formula & symmetry & system & functional & remark & result & observed \\
\hline
Pd3Ge2O5 & Pmn2_1, No. 31 & - & DFT-r2SCAN & the magnetic order is undecided & largest atomic moment 0.44 μB; magnetisation 0.00 T; size of the spin polarisation at Fermi level 0.00 %; lead of parallel spins over the best other order -3 meV per magnetic atom & - \\
AgFeF5 & C2/c & - & HSE06 fit to orders, Monte Carlo & classical, and 601 K with the quantum factor & Néel temperature by the fit to orders in HSE06 310 K & - \\
Li2GeS3 & Cc, No. 9 & - & r2SCANh & - & net magnetic moment 0.00 μB/atom & - \\
Zr4AlSb5 & P21 & - & r2SCAN+rVV10 & - & formation energy -0.64 eV/atom & - \\
FeGe2 (iron germanide) & P4/mmm, No. 123 & double counting: fixed, bands: pbesol, kelvin: 600 & PBEsol+DMFT at 600 K with a fixed double counting, paramagnetic & - & paramagnet's gap by DMFT 0.0 eV; mass enhancement by DMFT 1.60; electronic heat capacity coefficient γ by DMFT, per formula unit 7.1 mJ/(mol K²); paramagnet's largest lasting local moment along one axis by DMFT 0.40 μB; largest instantaneous local moment along one axis by DMFT 1.71 μB & FeGe2 (I4/mcm): band gap 0 eV (metallic, no gap) \\
KTlBr4 (potassium thallium bromide) & I4_1/a, No. 88 & (123) surface plane & r2SCAN+rVV10 & - & surface energy 0.20 J/m2 & - \\
SrHgNb2O7 (strontium mercury niobium oxide) & Imma, No. 74 & - & G0W0 with the Bethe-Salpeter equation (from r2SCAN) & estimated for the indirect exciton, with the direct one at 3.58 eV & calculated optical gap by G0W0 and the Bethe-Salpeter equation 3.46 eV & - \\
K2HfO3 (potassium hafnium oxide) & Pnma, No. 62 & - & DFT-r2SCAN & - & net magnetic moment 0.00 μB/atom & - \\
HfNiAs2 (hafnium nickel arsenide) & Pnnm, No. 58 & - & r2SCAN+rVV10 & - & density 9.08 g/cm³; energy above competing phases 47 meV/atom; cohesive energy 5.15 eV/atom; states at Fermi level 0.36 per eV per atom & - \\
MgNb2N4 & P3 & - & r2SCAN+rVV10 & - & formation energy -1.17 eV/atom & - \\
rutile-type ZrO2 & - & - & DFT-HSE06 & - & formation energy -3.55 eV/atom & ZrO2 (phase not stated): formation enthalpy -1090 kJ/mol (298 K) \\
LiGaH4 & Pnma & - & DFT-r2SCAN & - & density 1.61 g/cm³; cohesive energy 2.43 eV/atom & - \\
Zr2Co2In & P4/mbm & - & DFT-r2SCAN & - & largest atomic moment 1.40 μB; magnetisation 0.00 T; size of the spin polarisation at Fermi level 0.00 %; lead of parallel spins over the best other order -32 meV per magnetic atom & - \\
K2VO(SeO4)2 & P2_12_12_1, No. 19 & - & r2SCAN+U+rVV10 & the magnetic order is undecided & largest atomic moment 0.73 μB; magnetisation 0.05 T; lead of parallel spins over the best other order 0.0 meV per magnetic atom & - \\
ScCrCAs & P6_3mc, No. 186 & (10-10) surface plane & DFT-r2SCAN & - & surface energy 1.39 J/m2 & - \\
CoPd3S4 (cobalt palladium sulfide) & P4_2/m, No. 84 & - & DFT-PBEsol & - & density 6.54 g/cm³; energy above competing phases 126 meV/atom; states at Fermi level 0.61 per eV per atom & - \\
tau-boride Co20Al3B6 & - & - & DFT-PBEsol & - & volume 9.5 Å³/atom & - \\
MnV2F6 & P42/mnm & - & r2SCAN+U & - & density 3.93 g/cm³; energy above competing phases 2 meV/atom & - \\
CoS2 & Pa-3 & - & r2SCAN+rVV10 & - & largest atomic moment 1.04 μB; magnetisation 0.28 T; size of the spin polarisation at Fermi level 100 %; lead of parallel spins over the best other order 73 meV per magnetic atom & ordered moment 0.85 μB (for Co, neutron diffraction), saturation moment per atom 0.3033 μB (pyrite, single crystal, magnetometry) \\
Cs2ErInBr6 (cesium erbium indium bromide) & I4/m, No. 87 & - & r2SCAN+rVV10 & - & formation energy -1.86 eV/atom & - \\
Ba2SnO3 (barium tin oxide) & P-3, No. 147 & - & DFT-r2SCAN & - & density 5.82 g/cm³; energy above competing phases 25 meV/atom; cohesive energy 5.07 eV/atom & - \\
Ga3N2 & Cmc21 & - & DFT-r2SCAN & - & formation energy -0.48 eV/atom & - \\
WNi3P4 & P63/mmc & - & r2SCAN+rVV10 & - & formation energy -0.47 eV/atom & - \\
spinel Ni2GeO4 & - & - & DFT-r2SCAN & - & largest atomic moment 1.65 μB; magnetisation 0.00 T; lead of parallel spins over the best other order -5 meV per magnetic atom & ordered moment 2.2 μB (spinel, for Ni, neutron diffraction) \\
Na2La2TiV3O12 & R32, No. 155 & - & DFT-r2SCAN & - & density 5.36 g/cm³; energy above competing phases 33 meV/atom; cohesive energy 6.14 eV/atom & - \\
LaMgGaTe4 (lanthanum magnesium gallium telluride) & I222, No. 23 & - & DD-r2SCANH with spin-orbit coupling & - & excess of the least direct gap over the band gap by DD-r2SCANH 0.33 eV & - \\
LiCo2Al & I4/mmm & - & DFT-r2SCAN & - & bulk modulus 120 GPa & - \\
NaMgZnTa2N5 & Cc, No. 9 & - & DFT-HSE06 & - & formation energy -0.88 eV/atom & - \\
NaCrTe2 (sodium chromium telluride) & P6_3mc, No. 186 & (10-11) surface plane & DFT-r2SCAN & may be polar & surface energy 0.52 J/m2 & - \\
HgMoSe2 (mercury molybdenum selenide) & P-6m2, No. 187 & - & r2SCAN+rVV10 & - & formation energy -0.52 eV/atom & - \\
AsF3 & P2_13, No. 198 & without spin polarization & r2SCAN+rVV10 & - & density 3.07 g/cm³; cohesive energy 3.69 eV/atom & - \\
Cu4Ti3O8 (copper titanium oxide) & R-3m, No. 166 & (10-11) surface plane & DFT-r2SCAN & may be polar & surface energy 0.92 J/m2 & - \\